Formula	Space group	System	lab value	Method	Result
PtSeTe	P3m1	under 2 GPa	-	optB88-vdW	theoretical band gap 0.00 eV
wurtzite InP	-	-	InP (P63mc): band gap 1.42 eV (nanostructure, 300 K, photoluminescence)	B3PW91	theoretical smallest direct gap 1.481 eV